Computed values

Experiment gives In0.5Ga0.5N (alloy, wurtzite, P63mc) a band gap of 1.75 eV (film, 295 K, optical absorption). rhombohedral InGaN$_{2}$ (indium gallium nitride) in R3m (-3.6% biaxial strain in the (0001) plane) was studied in revPBE (remark: doubtful: the gap is so narrow that the bands may be crossed or inverted), where its calculated lowest direct band-gap energy E$_{dir}$ equals 0.107 eV.
orthorhombic HfO$_{8}$SiZr$_{2}$ in C222 was studied in DFT-PBEsol, where its calculated lowest direct band-gap energy E$_{dir}$ equals 3.438 eV.
Measurements on SnS2 (P-3m1) find a smallest direct gap of 2.88 eV (CdI2 type, single crystal, forbidden direct transitions, optical absorption). 2H-SnS2 in P-3m1 was studied in hybrid DFT (HSE06), where its calculated lowest direct band-gap energy E$_{dir}$ equals 2.465 eV.
When MoS2Se2W (alloy, P63/mmc) is measured, the optical gap is 1.74 eV (nanostructure, UV-Vis absorbance). Within GFN1-xTB (tight binding), trigonal MoS$_{2}$Se$_{2}$W in P3m1 (-0.75% biaxial strain in the (0001) plane) is found to have a calculated lowest direct band-gap energy E$_{dir}$ of 1.324 eV.